Formula & Symmetry & Case & Method & Cell volume per atom [A^3/atom] & measured \\
\hline
CuRh2Se4 & Fd-3m & +1% biaxial strain in the (110) plane & CHGNet 0.3.0 (machine-learned potential) & 20.2 & - \\
ordered Ga0.5Al0.5P & P-4m2, No. 115 & (110) in-plane biaxial strain of -1.2% & GFN1-xTB (tight binding) & 21.7 & - \\
ideal β-cristobalite GeO2 & - & - & TPSS & 21.0 & GeO2 (P42/mnm): volume = 9.20 Å³/atom (diffraction) \\
NbWTi2O8 & Pm & - & PBEsol & 10.9 & - \\
PbGeO3 & Cm, No. 8 & [100] axis strained uniaxially by +2% & PET-OMAD-S (machine-learned potential) & 15.5 & unstrained PbGeO3 (R-3): volume = 17.08 Å³/atom (293 K, diffraction) \\
Li-Ag compound LiAg2 & Fd-3m, No. 227 & (001) in-plane biaxial strain of -1% & MACE-MPA-0 (machine-learned potential) & 20.1 & - \\
Li2CdGe & Fm-3m & - & PBE & 16.6 & - \\
KScPb2O6 (potassium scandium lead oxide) & Amm2, No. 38 & - & r2SCAN & 15.3 & - \\
Ti3Nb2N5 & R-3m & at 12 GPa & PET-OMat-S (machine-learned potential) & 9.8 & - \\
Sr2H3I & P-3m1, No. 164 & [1-100] axis strained uniaxially by -1% & PBE & 20.0 & - \\
zinc-blende GaSb & - & [001] axis strained uniaxially by +1.6% & PBEsol & 28.7 & - \\
Nb-Al compound NbAl5 & P6_322, No. 182 & [0001] axis strained uniaxially by +1.6% & AM05 & 16.1 & - \\
Mg2GeO2Te2 & Cm & - & PBEsol & 20.3 & - \\
Na2MnGeS4 & I-42m & -3.6% biaxial strain in the (110) plane & PBEsol & 18.9 & - \\
wurtzite SiC & - & (0001) in-plane biaxial strain of -2% & GFN1-xTB (tight binding) & 10.9 & unstrained SiC (P63mc): volume = 10.34 Å³/atom (diffraction) \\
alpha-cristobalite SiO2 & P41212 & - & non-SCC DFTB (tight binding) & 13.5 & volume = 14.27 Å³/atom (diffraction) \\